{"compound": "Nb₂Sn₃S₁₀", "space_group": "C2/m", "method": "HSE06+D3(BJ)", "calculated smallest valence-to-conduction band gap at the same k-point [eV]": 0.584}
{"compound": "Sr₂Au₂Bi", "space_group": "Cmmm", "system": "(110) face, 13.5 Å film", "method": "r²SCAN+SOC", "electronic density of states near the Fermi level (within about 0.2 eV) [states/eV per atom]": 0.330}
{"compound": "Ba₃Sc₂O₇", "space_group": "I4/mmm", "system": "neutral interstitial Ba, 24-atom cell", "method": "r2SCAN", "largest displacement of a host atom [Å]": 0.456}
{"compound": "MnAgAl₂", "space_group": "P4/mmm", "system": "(110) face, 5.9 Å film", "method": "PBEsol", "specific surface energy [J m-2]": 1.63}
{"compound": "PtSnS", "space_group": "Pca2₁", "system": "(100) face, 6.1 Å film", "method": "PBEsol", "electron affinity χ [eV]": 4.70}
{"compound": "Nb₂Rh₂InSb", "space_group": "I-42d", "system": "neutral Rh-on-Sb antisite, 24-atom cell", "method": "r2SCAN", "mean outward displacement of first-shell atoms from the defect site [Å]": -0.021, "largest displacement of a host atom [Å]": 0.038}
{"compound": "CdHg₆Te₇", "space_group": "P1", "system": "neutral interstitial Hg, 28-atom cell, from the pure elements", "method": "PBEsol+D3(BJ)", "remark": "doubtful: it includes the strain energy of another functional's geometry", "energy of formation [eV]": 1.10}
{"compound": "Y₂Sc₅N₇", "space_group": "C2/m", "system": "(001) face, 14.3 Å film", "method": "HSE06", "IP [eV]": 4.43}
{"compound": "CsTl2NbTe4", "space_group": "I-42m", "system": "(100) surface, 8.2 Å film", "method": "PBEsol", "specific surface energy [J m-2]": 0.16}
{"compound": "Zr₈Ge₂C₃N₃", "space_group": "P-3m1", "system": "neutral Ge-on-N antisite (site 2 of 2), 48-atom cell", "method": "HSE12s", "electronic density of states near the Fermi level (within about 0.4 eV) [states/eV per atom]": 0.261}
{"compound": "MgScPd₄Ga₂", "space_group": "R-3m", "system": "(10-10) face, 3.8 Å film", "method": "r2SCAN", "average nearest-neighbour interatomic distance [Å]": 2.537, "film thickness (nucleus to nucleus) [Å]": 3.150, "minimum nearest-neighbour distance [Å]": 2.443}
{"compound": "α-tellurium(IV) oxide", "space_group": "P4₁2₁2", "system": "(100) face, 12.1 Å film", "method": "mBEEF", "remark": "doubtful: it includes the strain energy of another functional's geometry", "specific surface energy [J m-2]": 0.38}
{"compound": "Pd6AgAlGa", "space_group": "Fmm2", "method": "MACE-MPA-0 (machine-learned potential)", "E_f [eV/atom]": -0.47}
{"compound": "La₂PtSi₂", "space_group": "C2/m", "system": "(010) face, 4.3 Å film", "method": "r2SCAN", "electronic density of states near the Fermi level (within about 0.2 eV) [states/eV per atom]": 0.720}
{"compound": "Cs₄CdZnPb₂", "space_group": "C2/m", "system": "Ag dopant on a Cd site, 1 in 4", "method": "r²SCAN+rVV10", "substitution energy [eV]": 0.66}
{"compound": "Pd₃AgTe", "space_group": "P2₁/m", "system": "(010) face, 7.1 Å film", "method": "r2SCAN", "electronic density of states near the Fermi level (within about 0.2 eV) [states/eV per atom]": 0.501}
{"compound": "GaB₂P₃", "space_group": "Imm2", "system": "(100) face, 6.7 Å film", "method": "HSE06", "electron affinity χ [eV]": 4.65}
{"compound": "TaW₆Mo", "space_group": "Cmmm", "system": "neutral W monovacancy (site 2 of 3), 32-atom cell", "method": "LDA", "electronic density of states near the Fermi level (within about 0.4 eV) [states/eV per atom]": 0.497}
{"compound": "CrIr₃", "space_group": "Pm-3m", "system": "Ru dopant on a Cr site, 1 in 8", "method": "PBEsol+DMFT", "maximum long-time d-shell magnetic moment in the paramagnetic phase [μB]": 1.265, "largest instantaneous d-shell moment m_inst [μB]": 2.367}
{"compound": "β-Ge3N4", "space_group": "P63/m", "system": "(0001) surface, 7.7 Å film", "method": "TM", "IP [eV]": 5.96}
{"compound": "Ta₈Zn", "system": "(110) thin film, about 14 Å thick", "method": "r2SCAN", "electronic density of states near the Fermi level (within about 0.2 eV) [states/eV per atom]": 0.908}
{"compound": "cubic antiperovskite Ca₃GeO", "space_group": "Pm-3m", "method": "BEEF-vdW", "volume [Å³ per atom]": 21.6, "experiment": "volume 21.14 Å³/atom (diffraction)"}
{"compound": "TaAt₄", "space_group": "C2/m", "method": "optB86b-vdW", "remark": "doubtful: it includes the strain energy of another functional's geometry", "E_f [eV/atom]": -0.41}
{"compound": "Y₂Cu₄GaAl₃", "space_group": "P-4m2", "system": "neutral Ga-on-Y antisite, 30-atom cell, from the pure elements", "method": "optPBE-vdW", "remark": "doubtful: it includes the strain energy of another functional's geometry", "energy of formation [eV]": 3.11}
{"compound": "La₂Pd₄GaAl₃", "space_group": "C222", "system": "neutral Al monovacancy (4-fold site), 30-atom cell", "method": "HSE06", "electronic density of states near the Fermi level (within about 0.4 eV) [states/eV per atom]": 0.548}
{"compound": "scandium tribromide", "space_group": "R-3", "system": "free-standing 2D crystal, 1 layer", "method": "rVV10", "calculated band-gap energy [eV]": 2.89, "experiment": "bulk ScBr3 (R-3): optical gap 3.5 eV (p to d band edge, approximate, optical absorption)"}
{"compound": "La₁₂AlSn₃", "space_group": "P4/mmm", "system": "neutral interstitial Ne atom, 32-atom cell", "method": "r2SCAN", "electronic density of states near the Fermi level (within about 0.4 eV) [states/eV per atom]": 1.046}
{"compound": "Mg₂Rh", "space_group": "P-62m", "method": "rev-vdW-DF2", "electronic density of states near the Fermi level (within about 0.2 eV) [states/eV per atom]": 0.350}
{"compound": "Zn₃SeTe₂", "space_group": "P6₃mc", "system": "(10-10) face, 3.6 Å film", "method": "HSE06", "average nearest-neighbour interatomic distance [Å]": 2.493, "film thickness (nucleus to nucleus) [Å]": 2.100, "minimum nearest-neighbour distance [Å]": 2.385}
{"compound": "Y₃NiAl₃Ge₂", "space_group": "P-62m", "system": "(10-10) face, 17.9 Å film", "method": "r2SCAN", "electronic density of states near the Fermi level (within about 0.2 eV) [states/eV per atom]": 0.418}
{"compound": "chalcopyrite silver gallium diselenide", "method": "revPBE0", "calculated max. energy gap near EF [eV]": 2.074, "calculated HOMO-LUMO energy gap ΔEHL [eV]": 2.074, "experiment": "band gap 1.8 eV (chalcopyrite, 298 K)"}
{"compound": "Y₂Pd₂Cu₃", "space_group": "C2/m", "system": "(110) face, 7.7 Å film", "method": "r2SCAN", "average nearest-neighbour interatomic distance [Å]": 2.560, "film thickness (nucleus to nucleus) [Å]": 6.290, "minimum nearest-neighbour distance [Å]": 2.415}